- PbPu(BO3)2 in R-3: r2SCAN electron mass (in the ab plane) 37 m_e, electron mass (along c) 24 m_e
- Zn2AsPO7 in Cm: r2SCAN electron mass (at 11° from [101]) 0.38 m_e, electron mass (along b) 0.41 m_e, electron mass (at 9° from [10−1]) 0.43 m_e
- YMn3(BO3)4 in R3: r2SCAN+U electron mass (in the ab plane) 1.7 m_e, electron mass (along c) 3.4 m_e
- C8H12BClN4Se2Zn in P-1: r2SCAN+rVV10 electron mass (at 17° from [1−10]) 1.2 m_e, electron mass (at 13° from [110]) 2.0 m_e, electron mass (at 7° from the normal to the ab plane) 9.9 m_e
- RbK3Pa2Se6 in C2/m: r2SCAN+rVV10 electron mass (along b) 6.8 m_e, electron mass (along c) 27 m_e
- K2CuVSe4 in Fddd: r2SCAN+rVV10 electron mass (along a) 1.5 m_e, electron mass (along b) 2.2 m_e, electron mass (along c) 13 m_e
- CmTe2O5Br in I4/mmm: r2SCAN+rVV10 electron mass (in the ab plane) 0.59 m_e, electron mass (along c) 1.1 m_e
- NpCl6 in R-3: r2SCAN+rVV10 electron mass (in the ab plane) 10 m_e
- SrCuCrTe3 in P21/m: r2SCAN+rVV10 electron mass (along b) 0.93 m_e, electron mass (along c) 2.7 m_e, electron mass (normal to the bc plane) 21 m_e
- RbNbOI4 in C2: r2SCAN+rVV10 electron mass (at 13° from c) 0.78 m_e, electron mass (at 13° from the normal to the bc plane) 4.3 m_e, electron mass (along b) 5.2 m_e
- LiBaLaSe3 in Cmcm: r2SCAN+rVV10 electron mass (along a) 0.37 m_e, electron mass (along b) 0.59 m_e, electron mass (along c) 0.81 m_e
- Ag2S in P4/nmm: r2SCAN+rVV10 electron mass (in the ab plane) 0.14 m_e, electron mass (along c) 0.81 m_e [measured: Ag2S (P21/c): electron mass = 0.2 m_e (300 K), electron mass = 0.45 m_e]